Simulation summary

Measurements on Mn7SiO12 (I41/acd) find a volume of 10.33 Å³/atom (diffraction). Calculations on Mn7SiO12 [I4_1/acd, no. 142] with r2SCAN+U, at 300 K with vibrations yield a volume of 10.6 Å³ per atom. When Zr3N4 (I-43d) is measured, the band gap is 1.6 eV (cubic (c-Zr3N4)). Calculations on c-zirconium(IV) nitride [I-43d, no. 220] with revPBE+D3 yield a calculated band gap of 0.81 eV. Experimentally, HgTe (F-43m) has a zone-centre TO phonon of 118 cm⁻¹ (300 K). With PET-OMAD, harmonic, on a structure that the potential relaxed and DFT didn't, we obtain for mercury telluride [F-43m, no. 216] a TO phonon at Γ of 109 cm⁻¹. With GGA-PBEsol, we obtain for potassium triniobate [Cmcm, no. 63] (remark: the highest of several in any direction) a LO phonon at Γ of 982 cm⁻¹. In the lab, MgS (Fm-3m) shows a volume of 17.61 Å³/atom (diffraction). Calculations on B1 magnesium sulfide with PBEsol, at 300 K with vibrations, on the crystal relaxed again in that yield a volume of 17.7 Å³ per atom. Calculations on KYTe2O6 [Pnma, no. 62] with vdW-DF2 yield a formation energy of -2.12 eV per atom. Experiment gives Pt3Tm (Pm-3m) a volume of 16.48 Å³/atom (diffraction). Calculations on L12 Pt3Tm with optB88-vdW yield a volume of 17.1 Å³ per atom. Experiment gives Ag8GeS6 (Pna21) a = 15.147, b = 7.469, c = 10.584 Å (powder X-ray diffraction, on the paper's own axes). With r2SCAN0, we obtain for argyrodite (Ag8GeS6) a lattice constant a of 15.208 Å, a lattice constant b of 7.511 Å and a lattice constant c of 10.641 Å. With GGA-PBEsol, we obtain for TiCu3LiS4 [P-43m, no. 215] a formation energy of -0.86 eV per atom. With r2SCAN+D4, we obtain for Ba2RbP5O15 [Pc, no. 7] a calculated band gap of 6.05 eV. With rVV10, we obtain for Nd10OSe14 [I41/acd] (remark: 4f levels left out) a calculated band gap of 1.38 eV. Experimentally, SiS2 (Ibam) has a formation enthalpy of -250.6 kJ/mol (298 K). Calculations on orthorhombic silicon disulfide [Ibam, no. 72] with r2SCAN+rVV10 yield a formation energy of -0.75 eV per atom. In experiments on GeI2 (P-3m1), the band gap is 2.59 eV (optical measurement). Calculations on CdI2-type germanium diiodide (based on the r²SCAN-rVV10 crystal structure) with TASK yield a calculated band gap of 2.78 eV. In experiments on BiTeCl (P63mc), the band gap is 0.77 eV (an absorption edge that doping may raise slightly, at 5 K, by infrared transmission, on thin flakes). With GGA-PBE, we obtain for bismuth tellurochloride [P6_3mc, no. 186] a calculated band gap of 1.50 eV. Experiment gives CsSnCl3 (Pm-3m) a band gap of 2.83 eV (cubic perovskite, powder, 300 K, UV-visible diffuse reflectance). Calculations on cubic CsSnCl3 [Pm-3m] with HSE06+D3 yield a calculated least direct gap of 1.14 eV. In experiments on Bi2PbS4 (Pnma), the bulk modulus is 51 GPa (galenobismutite, single crystal, third-order Birch-Murnaghan fit to 20.9 GPa, X-ray diffraction under pressure). Calculations on galenobismutite (Bi2PbS4) with r2SCANh (remark: it relaxed far from the starting structure) yield a bulk modulus of 31 GPa.